formula; space group; case; measured; functional; remark; result
Zn₃SSe₂; P-3m1; -; -; GGA-PBE; -; density of states within about 0.2 eV of the Fermi energy 0.223 states/eV per atom
Ti₂Ir₃Pt₃B₂; P4mm; at p = 12 GPa; -; GGA-PBE; -; density of states within about 0.2 eV of the Fermi energy 0.505 states/eV per atom
α-SnSe; Pnma; +2.4% biaxial strain in the (100) plane; unstrained SnSe (orthorhombic (GeS-type, Pnma)): smallest direct gap 1.07 eV (single crystal, 20 K, photoreflectance); PBE0@PBE; doubtful: the step to a band edge, which was taken from another method's bands, may not hold here; theoretical min. direct gap 1.918 eV
HfSnS₃Se; P3m1; uniaxial [1-100] strain of +2.4%; -; optB88-vdW; -; m_h* (harmonic average over directions) 0.318 m0